As measured, BiISe (Pnma) has an optical gap of 1.32 eV (light polarised E perpendicular to c). According to HSE06+D3, BiISe (space group R3m) has a theoretical Eg of 1.9 eV.
Experiment gives O2Pt (P-3m1) a band gap of 1.8 eV (nanostructure, quoted from Jin et al.). According to HSE06, O2Pt (space group Fd-3m) has a theoretical Eg of 3.6 eV.
According to HSE06, TlO (space group R-3m) has a theoretical Eg of 0.5 eV.
At the HSE06 level, CsH3Mg (space group R-3m) shows a theoretical Eg of 3.5 eV.